Simulation summary

Sn2InKO6 [P4/mmm] (at a pressure of 5 GPa) was studied in DFT-PBEsol, where its calculated band gap equals 0.00 eV.

Within DFT-PBE, SnTiSr2O6 [P4/mbm] is found to have a calculated band gap of 1.96 eV.

Within DFT-HSE06, Zr2SrBaO6 [R3m] is found to have a calculated band gap of 4.89 eV.

Within DFT-PBE, ZnMgSSe [P3m1] is found to have a calculated band gap of 1.92 eV.

Within r2SCAN0, InCdGaO4 [R3m] (with the lattice vectors of ScCdInO4) is found to have a calculated band gap of 2.96 eV.

Within DFT-PBE, Al2YLuO6 [P4/mmm] (with the lattice vectors of LaYAl2O6) is found to have a calculated band gap of 2.88 eV.

Within PBE0@PBE, alpha-quartz SiO2 (ε_biax = +2% in the (0001) plane, all other strains zero) is found to have a calculated band gap of 8.15 eV. Experiment gives unstrained SiO2 (hexagonal, P3121) a band gap of 8.9 eV (direct).

MnNa5O5 [C2/c] (magnetic moments reversed on every other (001) plane) was studied in PBE+U, where its calculated band gap equals 1.01 eV.

Within DFT-PBE, goethite (HFeO2) [Pnma] (magnetic moments reversed on every other (010) plane) is found to have a calculated band gap of 0.41 eV.

Within DFT (LDA), Y4AsO4Cl [P2/m] (-0.5% [010] uniaxial strain) is found to have a calculated band gap of 0.69 eV.

TiAl2SrO6 [P4/mmm] was studied in TPSS, where its calculated band gap equals 0.41 eV.

HgCd5S6 [Cm] was studied in DFT-PBE, where its calculated band gap equals 0.74 eV.

Al3B5N8 [Pm] was studied in DFT-HSE06, where its calculated band gap equals 3.57 eV.

Within r2SCAN+rVV10, Al3GaN4 [Pm] (Pm ordered phase, 38% dissimilar pairs) is found to have a calculated band gap of 4.10 eV. In experiments on Al0.75Ga0.25N (alloy, wurtzite, P63mc), the band gap is 5.25 eV (film, 300 K, deep-UV photoluminescence).

Within HSE06@PBE, ZnCdSSe [P3m1] (biaxial ε_∥ = -0.75%, (0001) plane) is found to have a calculated band gap of 1.64 eV. In experiments on Cd0.5Zn0.5S0.5Se0.5 (wurtzite, P63mc), the band gap is 2.45 eV (film, 300 K, optical transmission).

Sb2Te3 [R-3m] was studied in HSEsol (remark: doubtful: the step to a band edge, which was taken from another method's bands, may not hold here), where its calculated band gap equals 0.00 eV. In experiments on Sb2Te3 (R-3m), the band gap is 0.2 eV (layered quintuple-layer structure, scanning tunneling spectroscopy).